{"compound": "Ni17Co3Nb3P6", "space_group": "R3m", "method": "r2SCAN", "net moment [μB/atom]": 0.00}
{"compound": "Bi2CaBaLi2", "space_group": "P-3m1", "method": "r²SCAN+rVV10", "net moment [μB/atom]": 0.00}
{"compound": "Ga2InSe2S", "space_group": "Cm", "method": "r²SCAN+rVV10", "volume [Å³/atom]": 25.2}
{"compound": "ZnKAs", "space_group": "P6_3/mmc", "method": "r²SCAN+rVV10", "lowest optical vibration at Γ [cm⁻¹]": 51, "highest vibration at Γ, with the longitudinal shift [cm⁻¹]": 272}
{"compound": "CaPtSn", "space_group": "F-43m", "method": "r²SCAN, for the best-conducting or the mean polarisation", "energy of the lowest plasmon for the best-conducting or the mean polarisation [eV]": 6.23}
{"compound": "SnK2SeO6", "space_group": "Fm-3m", "system": "temperature: 300", "method": "PET-OMAD, anharmonic (SCPH), static frequency at 300 K, on a structure that the potential relaxed and DFT didn't", "static frequency of the lowest optical mode at Γ at 300 K by SCPH in a learned potential [cm⁻¹]": 85}
{"compound": "BaMgF4", "space_group": "Cmc21", "method": "r2SCAN", "electronic permittivity": 2.25}
{"compound": "KGe2H", "space_group": "P3m1", "method": "HSE06", "calculated least direct gap [eV]": 1.25}
{"compound": "Au3KS2", "space_group": "P-3m1", "method": "r²SCAN, of the electrons alone", "refractive index": 2.395, "birefringence": 0.501}
{"compound": "CsTe2O6", "space_group": "R-3m", "method": "r2SCAN", "density [g/cm³]": 5.66, "energy above competing phases [meV/atom]": -98, "cohesive energy [eV/atom]": 3.76}
{"compound": "RuLi2N", "space_group": "P6/mmm", "method": "PBE", "energy of formation [eV/atom]": -0.12}
{"compound": "Sn2AgLiTe3", "space_group": "R3m", "method": "r²SCAN with spin-orbit coupling", "Rashba coefficient of the conduction edge in r2SCAN [eV Å]": 0.75, "share of the conduction edge's spins on one axis in r2SCAN [%]": 50, "overall share of the conduction edge's spins on one axis in r2SCAN [%]": 50, "valley splitting of the valence edge in r2SCAN [meV]": 0.000}
{"compound": "PdBaSb", "space_group": "Pnma", "method": "r2SCAN", "net moment [μB/atom]": 0.00}
{"compound": "calcium bromide (CaBr2)", "space_group": "Pnma", "method": "r2SCAN", "electronic permittivity": 3.60, "lowest optical vibration [cm⁻¹]": 50, "top vibration frequency [cm⁻¹]": 236}
{"compound": "LiSrSb", "space_group": "Pnma", "experiment": "volume 27.29 Å³/atom (diffraction)", "method": "r2SCAN", "volume [Å³/atom]": 27.5}
{"compound": "RbSi2P3", "space_group": "P-4m2", "method": "LDA", "reflectance at 58.4 nm by TDDFT [%]": 7.1, "reflectance at 30.4 nm by TDDFT [%]": 0.33, "depth of absorption at 58.4 nm by TDDFT [nm]": 20.1, "depth of absorption at 30.4 nm by TDDFT [nm]": 89.3, "depth of absorption at 30.4 nm over that at 58.4 nm": 4.4}